Within PBE, the (11-20) Al5PAs4 surface in R3m, rhombohedral (film 4.0 angstroms in thickness) is found to have a calculated smallest direct gap of 2.149 eV. the (110) zinc-blende copper(I) chloride surface in F-43m, cubic (film 5.8 angstroms in thickness) was studied in HSEsol (remark: doubtful: the cells may differ in a second way, such as a distortion that only some of them made, so their differences needn't come from the stated change), where its calculated smallest direct gap equals 3.180 eV. Measurements on bulk CuCl (sphalerite, F-43m) find a band gap of 3.4 eV (4.2 K, direct). The (010) surface of Ga2AlN3 in Imm2 (14.3 Å film) was studied in HSE06@PBE, where its calculated smallest direct gap equals 3.309 eV. In the lab, Ga2AlN3 (alloy, P63mc) shows a band gap of 4.09 eV (film, photoluminescence peak). Within LDA, the (110) cubic lanthanum trihydride surface (film 11.8 angstroms in thickness) is found to have a calculated smallest direct gap of 0.670 eV. Measurements on bulk LaH3 (Fm-3m) find an optical gap of 1.87 eV. Within LDA (VWN), a freestanding sheet of rhombohedral antimony selenide (3L) (remark: doubtful: the gap is so narrow that the bands may be crossed or inverted) is found to have a calculated smallest direct gap of 0.163 eV. As measured, bulk Sb2Se3 (orthorhombic, Pnma) has a smallest direct gap of 1.17 eV (298 K). pyrite-type OsS2 in Pa-3 was studied in HSE06, where its calculated smallest direct gap equals 0.994 eV. Within r2SCAN+D3(BJ), a freestanding sheet of Sb2SSeTe in R3m, rhombohedral (2L) is found to have a calculated smallest direct gap of 0.454 eV. Within LDA (VWN), the (110) NaCl-type rubidium hydride surface (film 12.6 angstroms in thickness) is found to have a calculated smallest direct gap of 2.393 eV. Experimentally, bulk RbH (Fm-3m) has an optical gap of 4.91 eV (at an unstated temperature, by optical transmission).